First-principles data

trigonal ZnPb3S3Se (P3m1) / PBEsol / calculated minimum direct band gap 1.357 eV
ScInAl2N4 (P-4m2), at 2.5 GPa / HSE06 / calculated minimum direct band gap 3.330 eV
tetragonal NbN (I4_1md), ε_biax = -1.2% in the (001) plane / HSE06 / calculated minimum direct band gap 1.323 eV
orthorhombic PtSrO3 (Imma), ε_biax = -1% in the (100) plane / HISS / calculated minimum direct band gap 2.143 eV / strain energy per atom 3.042 meV/atom / average in-plane normal stress (+ tensile, − compressive) -4.100 GPa
tetragonal NaLaOS (P4/nmm) / optB88-vdW / calculated minimum direct band gap 3.215 eV
triclinic CsH2N (P1) / HSE06 / calculated minimum direct band gap 3.249 eV
tetragonal InZn2AgSe4 (I-42m), ε_biax = -4.5% in the (001) plane / HSE06 / calculated minimum direct band gap 1.369 eV / strain energy per atom 20.79 meV/atom / average in-plane normal stress (+ tensile, − compressive) -3.007 GPa
tetragonal Cu2LuLaO2Se2 (P4mm), ε_biax = -1% in the (100) plane / r2SCANh / calculated minimum direct band gap 2.163 eV
monoclinic RbICl (Cm) / HISS / calculated minimum direct band gap 3.538 eV
Ga3PAsBi (Imm2), on the lattice of Ga3PAsSb / r²SCAN (remark: doubtful: the gap is so narrow that the bands may be crossed or inverted) / calculated minimum direct band gap 0.125 eV
monoclinic Pb6Se3TeS2 (C2/m) / PBEsol (remark: doubtful: the gap is so narrow that the bands may be crossed or inverted) / calculated minimum direct band gap 0.050 eV
tetragonal BaSr4S5 (I4/mmm) / MN15-L / calculated minimum direct band gap 2.689 eV
monoclinic As4O2S2TeSe (Cm) / PBEsol / calculated minimum direct band gap 0.953 eV
orthorhombic AuCs2As (Cmcm) / RS-DDH / calculated minimum direct band gap 1.824 eV
SrPbMgO2ICl (Cm) / r²SCAN / calculated minimum direct band gap 3.521 eV
trigonal Pt3HfS8 (P-3m1) / HSE06 / calculated minimum direct band gap 1.790 eV
rhombohedral Ra4SbP3H4 (R3m) / rMS-RPBEl / calculated minimum direct band gap 1.089 eV
RbTaF6 (Fm-3m) / vdW-DF-C09 / calculated minimum direct band gap 6.584 eV
Mg2STe (P3m1), -3% uniaxial strain along [0001] / WC / calculated minimum direct band gap 1.622 eV
trigonal IrNaS2 (P-3m1) / PBEsol / calculated minimum direct band gap 1.185 eV
LaAuS2 (P21/m), +3.6% uniaxial strain along [100], other dimensions held / HSEsol / calculated minimum direct band gap 2.284 eV
rhombohedral Ti2HfS6 (R-3) / HSE06+D3 / calculated minimum direct band gap 1.595 eV
HP3-SiS2, +1.6% (001) biaxial strain, out-of-plane dimension fixed / evGW0@r2SCAN / calculated minimum direct band gap 5.114 eV
rhombohedral Ga3InN4 (R3m) / r2SCAN+D3(BJ)-ATM / calculated minimum direct band gap 0.962 eV; vs measured: Ga3InN4 (alloy, P63mc): band gap 2.55 eV (film, 105 nm, 295 K, optical transmission)